Calculated properties

[r2SCAN+rVV10] HfMoN2 in P-3m1: density of states within about 0.2 eV of the Fermi level = 0.301 states/eV per atom
[PET-MAD-S 1.6 (machine-learned potential)] ordered SnS₀.₂Te₀.₈ in I4/mmm: volume = 31 Å³/atom
[PET-OMAD-S (machine-learned potential)] GeTiCSn in P3m1: volume = 18 Å³/atom
[DFT-PBEsol] Ga₃As₂Sb in I4̄m2: shear modulus (Hill average) = 36.63 GPa, Young's modulus (Hill average) = 91.50 GPa, elastic constant C11 = 116.3 GPa, elastic constant C12 = 23.57 GPa, elastic constant C13 = 43.13 GPa, elastic constant C33 = 94.47 GPa
[DFT-PBE] MgCd₂SSe₂ in Imm2, biaxially strained by -2.4% in the (001) plane: theoretical band gap = 1.1 eV
[HSE06@PBE] InAl5Sb6 in Cm: theoretical band gap = 1.3 eV
[DFT-PBE] CsPbClI₂ in Pmmm, at 2 gigapascals: theoretical band gap = 2.4 eV
[DFT-PBE] inverse trirutile Cr₂TeO₆, biaxially strained by -0.75% in the (001) plane (remark: not the ground state): strain normal to the (001) plane = 0.454 %
[DFT-PBEsol] Li₄MnCo₃O₈ in R3̄m, biaxially strained by -2% in the (0001) plane: largest spin moment on one atom = 2.257 μB
[DFT-PBEsol] KPb₂PCl₂ in P6̄m2, at 6 gigapascals: volume = 25 Å³/atom
[DFT-PBE] Ti₃Nb₃Al₂C₄ in P3m1: formation energy = -0.7 eV/atom
[DFT (LDA)] In₃P₂As in P3m1 (remark: doubtful: the gap is so narrow that the bands may be crossed or inverted): theoretical band gap = 0.1 eV
[DFT-HSE06] wurtzite GaSb in P63mc: theoretical smallest direct gap = 0.631 eV; vs experiment: GaSb (P63mc): band gap = 0.84 eV (nanostructure, monochromated valence EELS onset)
[SevenNet-0 (machine-learned potential)] TaWMo₂ in Fm3̄m (remark: without LO-TO splitting): highest zone-center phonon frequency = 142 cm-1
[HSE06@PBE] TlI, 2D sheet, biaxially strained in plane by +2%: electron affinity = 2.5 eV
[GW (G₀W₀@PBE)] TiPtSi in F4̄3m: theoretical smallest direct gap = 2.390 eV
[PET-MAD-S 1.6 (machine-learned potential)] NbMo in Pm3̄m: shear modulus (Hill average) = 60.94 GPa, Young's modulus (Hill average) = 161.1 GPa, elastic constant C11 = 270.0 GPa, elastic constant C12 = 91.30 GPa, elastic constant C13 = 91.35 GPa, elastic constant C33 = 269.9 GPa
[Tersoff (force field)] SiO2 in Fd-3m, +0.5% biaxial strain in the (111) plane: lowest optical phonon at the zone centre (negative if imaginary) = -261.4 cm⁻¹
[DFT-PBEsol] ordered Si₀.₅Ge₀.₅ in P6₃/mmc: elastic constant C33 = 143.4 GPa, elastic constant C44 = 42.11 GPa, Poisson's ratio (Hill average) = 0.338, longitudinal speed of sound in a polycrystal = 5.088 km/s, transverse speed of sound in a polycrystal = 2.519 km/s, elastic Debye temperature = 323.8 K
[PET-MAD-S 1.6 (machine-learned potential)] TiWAl in Fmm2, -2.4% uniaxial strain along [010]: energy relative to the unstrained cell = 6.784 meV/atom, uniaxial stress, positive in tension = -5.634 GPa
[SevenNet-0 (machine-learned potential)] ordered In₁.₅Al₀.₅O₃ in R3, +1.5% uniaxial deformation along [11̄00]: volume = 12 Å³/atom
[Tersoff (force field)] GeSi₂ in Cm, biaxially strained by +1.5% in the (001) plane: energy relative to the unstrained cell = 4.473 meV/atom, mean in-plane stress, positive in tension = 2.260 GPa
[PET-OMat-S (machine-learned potential)] In₃Al₂GaP₃As₃ in Cm, -2% uniaxial deformation along [001]: energy relative to the unstrained cell = 2.925 meV/atom, uniaxial stress, positive in tension = -1.856 GPa
[DFT-PBE] CoCu₂Sn in P4/mmm: net magnetic moment = 0.1 μB/atom
[DFT-PBE] ordered W₀.₅Mo₀.₅ in Cmmm, biaxially strained by -2% in the (010) plane: lattice constant a = 3.107 Å, lattice constant b = 4.573 Å, lattice constant c = 4.402 Å, density = 14.86 g/cm³, mean distance to the nearest neighbour = 2.694 Å, shortest distance from W to its first shell of neighbours = 2.694 Å
[DFT-HSE06] Cs2HgTe in Fm-3m: theoretical smallest direct gap = 2.472 eV
[DFT-PBE] BeCd₂Se₂Te in P3m1: volume = 27 Å³/atom
[DFT-r2SCAN] RbAu4In2 in I4/mcm, +0.8% uniaxial strain along [001]: density of states within about 0.4 eV of the Fermi level = 0.348 states/eV per atom, energy relative to the unstrained cell = 0.602 meV/atom, uniaxial stress, positive in tension = 1.003 GPa
[DFT-PBEsol] InPbS2 in P4/mmm: formation energy = -0.5 eV/atom
[GW (G₀W₀@PBE)] ordered Ti₀.₅Zr₀.₅O₂ in P4̄m2: theoretical band gap = 3.9 eV; vs experiment: Ti0.5Zr0.5O2 (alloy, Pbcn): band gap = 3.65 eV (diffuse reflectance at room temperature)
[PBE+D3(BJ)] Hg₃SeTe₂ in P3m1: formation energy = -0.1 eV/atom
[GFN1-xTB (tight binding)] Ge in P43212: theoretical smallest direct gap = 0.600 eV